GeO in Cmc21, at 4 GPa by GLLB-SC => CBM effective mass 0.35 m0
trigonal MgCdNF in P3m1, at a pressure of 6 GPa by PBEsol => lattice constant a 3.438 Å, cell parameter along the c axis 5.595 Å, crystallographic density D_x 4.921 g/cm^3, ⟨d_NN⟩ 2.007 Å, shortest bond length from N to its first coordination sphere 2.020 Å, maximum first-shell bond length around nitrogen 2.044 Å
monoclinic MgCdSn₂O₆ in Cm, -3% strain applied along the [100] axis by PBE => CBM effective mass 0.23 m0
3R-CaSi2 in R-3m by PBEsol => ΔH_f -0.4 eV per atom [lab value: CaSi2 (C12, R-3m): formation enthalpy = -151 kJ/mol (298 K)]
ZnIn2S4, sheet, -2.4% biaxial strain in its plane by PET-MAD-S 1.6 (machine-learned potential) => E_strain 13.80 meV/atom, average in-plane stress (tensile positive) -5.172 N/m
GaAl2BN4 in Pm, at 12 GPa by PBE => maximum first-shell bond length around nitrogen 1.972 Å, ΔV/V -5.081 %
orthorhombic ordered GaP₀.₇₅As₀.₂₅ in Amm2 by HSE06 => theoretical E_g 2.0 eV [lab value: GaP0.75As0.25 (alloy, F-43m): band gap = 2.12 eV (300 K, indirect, single-crystal epitaxial film, optical measurement)]
hexagonal Ru₂Ni in P6₃/mmc by SevenNet-l3i5 (machine-learned potential) => incompressibility 227 GPa
orthorhombic Pb₅Hf₄ZrO₁₅ in Cmm2 by PBE => CBM effective mass 0.33 m0
trigonal In₂AlAs₂Sb in P3m1, -2.4% (0001) biaxial strain by PBEsol => E_strain 11.77 meV/atom, average in-plane stress (σ_xx + σ_yy)/2 (tensile > 0) -2.841 GPa
GaAlNP in P3m1 by PBE => mean atomic volume 15 Å^3/atom
rhombohedral LiMnOS in R3m, at a pressure of 8 GPa by r²SCAN => near-Fermi-level density of states (DOS, window half-width ≈ 0.2 eV) 0.381 states/eV per atom, average electron speed at the Fermi level 3.738 10⁵ m/s, spin polarization around the Fermi energy 10.01 %, largest local spin magnetic moment μ_spin 3.214 μB
trigonal MoSn₄S₁₀ in P3̄m1, at a pressure of 6 GPa by vdW-DF-cx (remark: doubtful: the average over energy may be far from the value at the Fermi level itself, and can even change the other way) => near-Fermi-level density of states (DOS, window half-width ≈ 0.4 eV) 0.182 states/eV per atom
orthorhombic Pt₃PdSi₂ in Amm2, +1% (010) biaxial strain by PBEsol => near-Fermi-level density of states (DOS, window half-width ≈ 0.4 eV) 0.187 states/eV per atom, E_strain 1.580 meV/atom, average in-plane stress (σ_xx + σ_yy)/2 (tensile > 0) 1.612 GPa
Si2GeO6 in C222, -0.8% biaxial strain in the (001) plane by PET-OMAD-S (machine-learned potential) => mean atomic volume 15 Å^3/atom
orthorhombic CaMgF₄ in Cmmm, +2.4% strain applied along the [100] axis by LDA => theoretical E_g 6.6 eV
monoclinic Ge₂Bi₂Te₅ in Cm, +3% (010) biaxial strain by HSE06 => theoretical E_g 0.5 eV
AlAs (aluminum arsenide), -1% (111) biaxial strain by HSE06@PBE => theoretical E_g 2.1 eV [lab value: unstrained AlAs (F-43m): band gap = 2.16 eV]
cubic antiperovskite Na₃OCl by PBE => mean atomic volume 19 Å^3/atom [lab value: volume = 18.18 Å³/atom (diffraction)]
orthorhombic PdNi₃ in Cmmm by PW91 => mean atomic volume 12 Å^3/atom
Ge3Si11 in Imm2, +3% uniaxial strain along [100] by PBEsol => mean atomic volume 21 Å^3/atom
quartz (silica) in P3₂21 by r²SCAN => theoretical E_g 6.4 eV [lab value: band gap = 9.0 eV (quartz, approximate)]
Sb₂Te₃ (antimony(III) telluride), 2D sheet, +1% in-plane biaxial strain by PET-OMat-S (machine-learned potential) (remark: without LO-TO splitting) => highest-frequency Γ mode without LO–TO splitting 163 cm-1
LaBiGa2O6 in P-3m1 by SevenNet-0 (machine-learned potential) => C44 80.69 GPa
tetragonal ordered Hf₀.₇₅Ti₀.₂₅O₂ in I4̄2m by SevenNet-l3i5 (machine-learned potential) (remark: without LO-TO splitting) => highest-frequency Γ mode without LO–TO splitting 717 cm-1
trigonal SbBN₂ in P3̄m1 by rev-vdW-DF2 => theoretical E_g 1.5 eV
trigonal InGaAlSb₃ in P3m1 by MACE-MPA-0 (machine-learned potential) => incompressibility 46 GPa
monoclinic MgHg₃Ge₂Se₈ in C2, -0.8% (001) biaxial strain by HSE06 => theoretical lowest direct bandgap 1.353 eV
tetragonal Ca₂ZrSnO₆ in P4/mmm by PBEsol => minimum optical phonon frequency ω_min at the Γ point (imaginary modes negative) -157.5 cm-1
hexagonal Sc₂InGaSe₆ in P6̄m2 by MACE-MPA-0 (machine-learned potential) => G_Hill 12.87 GPa, aggregate Young's modulus Y (VRH) 35.81 GPa, C11 73.97 GPa, C12 61.83 GPa, C13 40.24 GPa, C33 69.58 GPa
tetragonal Ba₂ZrSnO₆ in P4/mmm by MACE-MPA-0 (machine-learned potential) (remark: without LO-TO splitting) => highest-frequency Γ mode without LO–TO splitting 662 cm-1
monoclinic TaNbO₅ in Pm by PET-MAD-S 1.6+D3(BJ) (machine-learned potential) => mean atomic volume 14 Å^3/atom